{"compound": "rutile TiO2 with 5 Ti replaced by Sn in a supercell of 8 formula units", "system": "one quasi-random cell, stress-free, space group Imm2", "method": "LDA", "remark": "not checked against measurements", "calculated VBM–CBM gap [eV]": 1.89}
{"compound": "RP-type layered perovskite Sr2TiO4", "system": "biaxially strained (001) film, ε = -0.5%, space group I4/mmm", "method": "DD-PBE0 on r2SCAN+rVV10 geometries", "remark": "not checked against measurements", "calculated VBM–CBM gap [eV]": 3.85}
{"compound": "perovskite-type SrTiO3 in which yttrium replaces 6 of the strontium atoms and aluminum replaces 6 of the titanium atoms in 8 formula units", "system": "one quasi-random cell, stress-free, space group Pm", "method": "r2SCAN+rVV10", "remark": "not checked against measurements", "calculated VBM–CBM gap [eV]": 3.28}
{"compound": "antipolar Pbca-ZrO2 with 3.12% of the host cations replaced by magnesium and 1.56% of the oxygen sites left vacant to compensate", "system": "epitaxially strained to the (111) plane of the polar phase at +3% biaxial strain, in its own lowest-energy orientation, single Zr31MgO63 SQS", "method": "HSE06 on r2SCAN+rVV10 geometries", "remark": "not checked against measurements", "calculated VBM–CBM gap (counting any defect levels) [eV]": 5.12}
{"compound": "Zn and Hf co-doped wurtzite AlN (8.33% and 8.33% of cation sites, respectively)", "system": "(0001) film, -2% biaxial strain, one Al40Zn4Hf4N48 SQS", "method": "HSE06 on r2SCAN+rVV10 geometries", "remark": "this method missed its lab check", "calculated VBM–CBM gap (counting any defect levels) [eV]": 3.76}
{"compound": "planar-constrained hexagonal h-GaN with 33.3% of the cations replaced by In", "system": "epitaxial constraint: wurtzite-phase (0001), biaxial strain -2%, single quasirandom configuration, Ga32In16N48", "method": "HSE06 on r2SCAN+rVV10 geometries", "remark": "this method missed its lab check", "calculated VBM–CBM gap (counting any defect levels) [eV]": 2.20}
{"compound": "cerium-doped Hf0.25Zr0.75O2 in the polar Pca2_1 phase, Ce on 3.12% of cation sites", "system": "stress-free boundary conditions, one quasirandom Zr24Hf7CeO64 simulation cell, whole-cell polarization switching that swaps polar and spacer layers", "method": "HSE06 on r2SCAN+rVV10 geometries", "remark": "another path to the same state is lower", "calculated VBM–CBM gap (at the transition state) [eV]": 4.24}
{"compound": "NdScO3", "space_group": "Pnma", "method": "DD-PBE0 on r2SCAN+rVV10 geometries", "remark": "4f levels left out", "calculated VBM–CBM gap [eV]": 6.43, "experiment": "NdScO3 (Pnma): band gap = 5.52 eV (film, ellipsometry)"}
{"compound": "zinc blende AlN with Ca on 4.17% of the cation sites and V on 2.08% of the cation sites", "system": "stress-free, one quasi-random Al45Ca2VN48 cell", "method": "PBEsol", "remark": "the same calculation in HSE06 missed its lab check", "calculated VBM–CBM gap (counting any defect levels) [eV]": 0.70}
{"compound": "Ca and Si co-doped wurtzite AlN (4.17% and 4.17% of cation sites, respectively)", "system": "unstressed, disorder represented by a single Al44Ca2Si2N48 quasirandom cell", "method": "PBEsol", "remark": "the same calculation in HSE06 missed its lab check", "calculated VBM–CBM gap (counting any defect levels) [eV]": 3.48}
{"compound": "ZB AlN containing 25% antimony (cation basis)", "system": "unstressed, disorder represented by a single Al36Sb12N48 quasirandom cell", "method": "HSE06 on r2SCAN+rVV10 geometries", "remark": "this method missed its lab check", "calculated VBM–CBM gap (counting any defect levels) [eV]": 1.31}
{"compound": "HfO2 in the tetragonal P42/nmc structure with Sr replacing 3.12% of the cations, charge-balanced by vacancies on 1.56% of the O sites", "system": "epitaxially strained to the (001) plane of the polar phase at -3% biaxial strain, in its own lowest-energy orientation, single Hf31SrO63 SQS", "method": "HSE06 on r2SCAN+rVV10 geometries", "remark": "not checked against measurements; the tetragonal cell is distorted, and is tetragonal only on average", "calculated VBM–CBM gap (counting any defect levels) [eV]": 5.83}
{"compound": "Ge-doped monoclinic Hf0.5Zr0.5O2 (P21/c) with 6.25% of cation sites substituted", "system": "epitaxially strained to the (111) plane of the polar phase at -1% biaxial strain, in its own lowest-energy orientation, single Hf15Zr15Ge2O64 SQS", "method": "HSE06 on r2SCAN+rVV10 geometries", "remark": "not checked against measurements; the monoclinic phase is strongly distorted", "calculated VBM–CBM gap (counting any defect levels) [eV]": 5.66}
{"compound": "ZrO2 (polar orthorhombic Pca2₁) doped with Sc on 6.25% of the cation sublattice and charge-balanced by vacancies on 1.56% of O sites", "system": "(111) film, +2% biaxial strain, one Zr30Sc2O63 SQS", "method": "r2SCAN", "remark": "not checked against measurements", "calculated VBM–CBM gap (counting any defect levels) [eV]": 3.93}
{"compound": "polar orthorhombic (Pca21) ZrO2 with Y on 3.12% of the cation sites and F on 1.56% of the anion sites", "system": "stress-free, one quasi-random Zr31YO63F cell, uniform polarization reversal with oxygen crossing the cation planes, through Pbcm", "method": "HSE06 on r2SCAN+rVV10 geometries", "calculated VBM–CBM gap (at the transition state) [eV]": 5.52}
{"compound": "(100) 180° domain wall in orthorhombic Pca21 HfO2", "system": "unflipped tetragonal pattern, in-register polar layers, under +3% (a) and 0% (b) strain orthogonal to the polar axis", "method": "HSE06 on r2SCAN+rVV10 geometries", "remark": "not checked against measurements", "calculated VBM–CBM gap (of a single domain, on the supercell's k-mesh) [eV]": 6.11, "calculated VBM–CBM gap (with the walls, on the supercell's k-mesh) [eV]": 6.10, "valence band edge relative to the single-domain value [eV]": 0.03, "CBM relative to the single-domain CBM [eV]": 0.01}
{"compound": "Zn and Hf co-doped wurtzite AlN (16.7% and 16.7% of cation sites, respectively)", "system": "zero pressure, single Al32Zn8Hf8N48 SQS realization, lowest switching path found with all atoms free to move independently, 48 f.u.", "method": "HSE06 on r2SCAN+rVV10 geometries", "calculated VBM–CBM gap (at the transition state) [eV]": 3.17}
{"compound": "antipolar Pbca-ZrO2 with 3.12% of the host cations replaced by barium and 1.56% of the oxygen sites left vacant to compensate", "system": "epitaxially strained to the (111) plane of the polar phase at 0% biaxial strain, in its own lowest-energy orientation, single Zr31BaO63 SQS", "method": "r2SCAN", "remark": "not checked against measurements", "calculated VBM–CBM gap (counting any defect levels) [eV]": 4.24}
{"compound": "polar orthorhombic (Pca21) Hf0.5Zr0.5O2 with S on 6.25% of the anion sites", "system": "unstressed, disorder represented by a single Hf16Zr16O60S4 quasirandom cell", "method": "r2SCAN", "remark": "not checked against measurements", "calculated VBM–CBM gap (counting any defect levels) [eV]": 2.97}
{"compound": "ZrO2 (polar orthorhombic Pca2₁) doped with Yb on 18.8% of the cation sublattice and charge-balanced by vacancies on 4.69% of O sites", "system": "unstressed, disorder represented by a single Zr26Yb6O61 quasirandom cell", "method": "HSE06", "remark": "not checked against measurements; the polar phase is strongly distorted; 4f levels left out", "calculated VBM–CBM gap (counting any defect levels) [eV]": 5.20}
{"compound": "P21/c ZrO2 with 6.25% of the cations replaced by Ga, charge-balanced by O vacancies at 1.56% site concentration", "system": "unstressed, disorder represented by a single Zr30Ga2O63 quasirandom cell", "method": "PBEsol", "remark": "not checked against measurements", "calculated VBM–CBM gap (counting any defect levels) [eV]": 3.55}
{"compound": "rutile TiO2", "system": "(111)-oriented film strained by 25% of its lattice mismatch with MoO2, C2/c phase", "method": "DD-PBE0 on r2SCAN+rVV10 geometries", "remark": "not checked against measurements", "calculated VBM–CBM gap [eV]": 3.06}
{"compound": "(31-40) 180° domain wall in wurtzite LiI", "system": "array of kinks spaced 3.5 cells apart on an IDB*, wall moves as the kinks move, -3% equibiaxial strain in the (0001) plane", "method": "HSE06 on r2SCAN+rVV10 geometries", "remark": "not checked against measurements; small changes of the gap are unreliable", "calculated VBM–CBM gap (of a single domain, on the supercell's k-mesh) [eV]": 5.39, "calculated VBM–CBM gap (with the walls, on the supercell's k-mesh) [eV]": 5.39, "valence band edge relative to the single-domain value [eV]": 0.01, "CBM relative to the single-domain CBM [eV]": 0.01}
{"compound": "La- and Nb-codoped o-ZrO2 (Pca2₁), La at 12.5% and Nb at 12.5% of the cation sublattice", "system": "cell relaxed to zero stress, single Zr24La4Nb4O64 SQS, all units switched together via the tetragonal structure", "method": "HSE06 on r2SCAN+rVV10 geometries", "remark": "the polar phase is strongly distorted", "calculated VBM–CBM gap (at the transition state) [eV]": 4.73}